DFT results

ordered In₀.₅Ga₀.₅S [P6₃mc] | r²SCAN+D4 | effective mass of electrons 0.20 m0
NbSiC2 [R3m], neutral C vacancy (next to 1 Nb and 3 Si), 28-atom cell, from the pure elements | PBEsol | E_f 1.40 eV
CeNi2Ge2 [I4/mmm] | PBEsol | unit cell dimension a 4.081 Å | unit cell dimension c 9.652 Å | mass density 8.320 g/cm³ | average nearest-neighbor distance 2.506 Å | separation of the closest pair of atoms 2.345 Å [experimental value: a = 4.15, c = 9.854 Å (polycrystal, 295 K, X-ray powder diffraction)]
Ga₃Sc₂AlP₃N₃ [Cm] | GW (G0W0@PBE) | calculated energy band gap 2.29 eV
CsRb3Br2I2 [I4mm] | PBEsol | K0 15 GPa
cupric sulfate [Cmcm] | PBE (remark: doubtful: it includes the strain energy of another functional's geometry) | formation energy -0.98 eV/atom [experimental value: CuSO4 (orthorhombic, Pnma): formation enthalpy = -769.9 kJ/mol (298 K)]
hexagonal close-packed platinum, (112̄0) slab, 8.3-Å-thick slab | PW91 | calculated energy band gap 0.00 eV [experimental value: bulk Pt (Fm-3m): band gap = 0 eV (a metal, no gap)]
Li₅Mg [P6̄m2], (112̄0) slab, 4.6-Å-thick slab | PET-OMAD-S (machine-learned potential) | surface energy σ 0.52 J/m^2
rocksalt zinc monoxide [Fm3̄m], neutral zinc vacancy (V_{Zn}), 32-site supercell, μ_Zn at the Zn-rich limit | LDA (remark: doubtful: it includes the strain energy of another functional's geometry) | E_f 3.90 eV
ordered W₀.₇₅Mo₀.₂₅S₂ [Pmm2], neutral lithium interstitial defect (Liᵢ), 24-atom supercell, elemental reference states | PBE+D3(BJ) | E_f -0.50 eV
Rb₂Pd₃Se₄ [Fddd] | r2SCAN | unit cell dimension a 6.402 Å | unit-cell edge length b 11.17 Å | unit cell dimension c 27.60 Å | mass density 5.424 g/cm³ | average nearest-neighbor distance 2.737 Å | separation of the closest pair of atoms 2.467 Å [experimental value: a = 6.353, b = 11.076, c = 27.092 Å (powder X-ray diffraction, on the paper's own axes)]
RhCo₂Pt₃ [P4/mmm], (101) slab, 5.3-Å-thick slab | PBE | work function φ 5.27 eV
ordered W₀.₅Mo₀.₅O₂ [Cm] | LDA | hole effective mass (harmonic mean over directions) 0.455 m0
ordered Si₀.₂₅Ge₀.₇₅C [P4̄3m] | CHGNet 0.3.0 (machine-learned potential) | Hill shear modulus 35.58 GPa | VRH Young's modulus 102.7 GPa | formation energy referenced to the F4̄3m phases of SiC and GeC -15.84 meV per atom | νH 0.442 | empirical Vickers hardness estimate 5.373 GPa | speed of sound (longitudinal, polycrystalline) 8.136 km/s
Ga₂Al₄As₂PSb₃ [Pm] | PBEsol | formation energy -0.22 eV/atom
Nb₂W₂S₆TeSe [Pm] | PET-OMat-S (machine-learned potential) (remark: doubtful: it includes the strain energy of another functional's geometry) | formation energy -0.80 eV/atom
Na2InAgH4O4 [I-42m] | PBE+D3(BJ) | hole effective mass (harmonic mean over directions) 0.249 m0
GaBP₂ [P3m1], (112̄0) slab, 8.8-Å-thick slab | HSE06@PBE | ionisation energy 5.34 eV
Hf3Zr3Si2O16 [F222] | PBEsol | effective mass of electrons 1.98 m0
zinc-blende InP [F-43m], (110) surface, 8.3 Å film | PBEsol | ionisation energy 5.23 eV [experimental value: ionisation energy = 5.69 eV (zincblende, (110) face, 300 K, photoemission)]
indium monoantimonide [Cmcm], neutral antimony antisite on the indium site (Sb_{In}) (site 1 of 2), 24-site supercell, μ_Sb at the Sb-rich limit | PBE | E_f 0.25 eV
tetradymite-type Sb₂SeTe₂ [R3̄m], ultrathin sheet, 2-layer | HSE03 | ionisation energy 4.88 eV
InBP₂ [P3m1] | MACE-MPA-0 (machine-learned potential) | C44 21.77 GPa | νH 0.350 | empirical Vickers hardness estimate 3.539 GPa | speed of sound (longitudinal, polycrystalline) 4.886 km/s | shear sound speed (polycrystalline) 2.346 km/s | Debye characteristic temperature from elastic data 298.1 K
Ge3Si3N8 [P-6], C substituting for N (next to 3 Si), 1 in 16 | PBE | unit cell dimension a 7.956 Å | unit cell dimension c 3.013 Å | mean distance between the dopant and its 3 nearest neighbours 1.834 Å | volumetric strain based on volume per atom 1.514 %